Computed values

Task: estimate the MACE-MPA-0 (machine-learned potential) result for ordered NiSe0.5S0.5 (P-6m2).
Answer: volume per atom 14.5 Å^3/atom

Q: What does DFT-PBEsol give for ordered Mg0.5Zn0.5Bi2O6 (Pm) (biaxially strained by +0.8% in the (001) plane)?
A: The volume per atom is 13.5 Å^3/atom.

Q: What does DFT-PBEsol give for ordered Sr0.5Ca0.5HfO3 (P4/mmm)?
A: The volume per atom is 13.6 Å^3/atom.

Q: What does DFT-PBE give for ordered NiP0.5As0.5 (Amm2) (Amm2 atomic arrangement with 39% mixed pairs)?
A: The volume per atom is 13.7 Å^3/atom.

Task: estimate the BLYP result for Ag3Bi (Pm-3m).
Answer: volume per atom 22.6 Å^3/atom

Q: What does SevenNet-l3i5 (machine-learned potential) give for ordered Ge0.5Sn0.5O2 (Cmmm) (+1.5% uniaxial deformation along [010])?
A: The volume per atom is 11.3 Å^3/atom.

Task: estimate the PET-OMAD-S (machine-learned potential) result for trigonal Te (+2.25% uniaxial deformation along [1-100]).
Answer: volume per atom 31.9 Å^3/atom
In the lab, unstrained Te (P3121) shows a volume of 33.99 Å³/atom (diffraction).

Q: What does DFT-PBEsol give for PtGe (P213)?
A: The volume per atom is 16.2 Å^3/atom.
Experiment gives PtGe (Pnma) a volume of 16.14 Å³/atom (diffraction).

Task: estimate the DFT-PBE result for ordered Si0.5Ge0.5 (Cm).
Answer: volume per atom 23.0 Å^3/atom

Task: estimate the optB88-vdW result for ordered PbS0.75Se0.25 (R-3m) (biaxially strained by -3% in the (0001) plane).
Answer: volume per atom 27.4 Å^3/atom

Q: What does PBE+D3(BJ) give for CuC2N2S2 (P-1) (biaxially strained by -1% in the (010) plane)?
A: The volume per atom is 16.5 Å^3/atom.
Measurements on unstrained CuC2N2S2 (P-1) find a volume of 17.25 Å³/atom (300 K, diffraction).

Task: estimate the PET-OMat-S (machine-learned potential) result for α-quartz SiO2 (P3221) (-1% biaxial strain in the (0001) plane).
Answer: volume per atom 13.1 Å^3/atom
In the lab, unstrained SiO2 (P3221) shows a volume of 12.55 Å³/atom (diffraction).

Q: What does DFT-PBEsol give for zinc-blende GaAs (F-43m)?
A: The volume per atom is 22.7 Å^3/atom.
Experimentally, it has a volume of 22.59 Å³/atom (diffraction).

Q: What does PET-OMAD-S (machine-learned potential) give for SnO2 (C2)?
A: The volume per atom is 26.7 Å^3/atom.
Measurements on SnO2 (P42/mnm) find a volume of 11.92 Å³/atom (diffraction).

Task: estimate the PBE+U result for K3FeF6 (Fm-3m).
Answer: volume per atom 17.8 Å^3/atom

Task: estimate the SevenNet-0 (machine-learned potential) result for BiScO3 (R3m).
Answer: volume per atom 15.1 Å^3/atom
In experiments on BiScO3 (C2), the volume is 13.73 Å³/atom (diffraction).

Task: estimate the DFT-PBE result for NbWCo6 (P-6m2).
Answer: volume per atom 11.8 Å^3/atom

Q: What does DFT-PBE give for ordered SnSe0.5Te0.5 (R-3m)?
A: The volume per atom is 30.7 Å^3/atom.

Task: estimate the DFT-PBE result for CuIn4 (I4/mmm) (+3% uniaxial deformation along [001]).
Answer: volume per atom 23.8 Å^3/atom

Q: What does DFT-r2SCAN give for CsSnI2Br (Imma) (Imma site ordering)?
A: The volume per atom is 45.3 Å^3/atom.

Task: estimate the r2SCAN+rVV10+SOC result for S (P3121) (P = 1.5 GPa).
Answer: volume per atom 22.3 Å^3/atom
Measurements on S (Fddd) at ambient pressure find a volume of 26.15 Å³/atom (293 K, diffraction).

Q: What does DFT-PBEsol give for wurtzite AlP (P63mc) (at 3 GPa)?
A: The volume per atom is 19.8 Å^3/atom.

Q: What does DFT-PBEsol give for rock-salt PbSe (Fm-3m)?
A: The volume per atom is 28.3 Å^3/atom.
When it is measured, the volume is 28.67 Å³/atom (298 K, diffraction).

Task: estimate the DFT-r2SCAN result for In3GaAs4 (P3m1).
Answer: volume per atom 27.1 Å^3/atom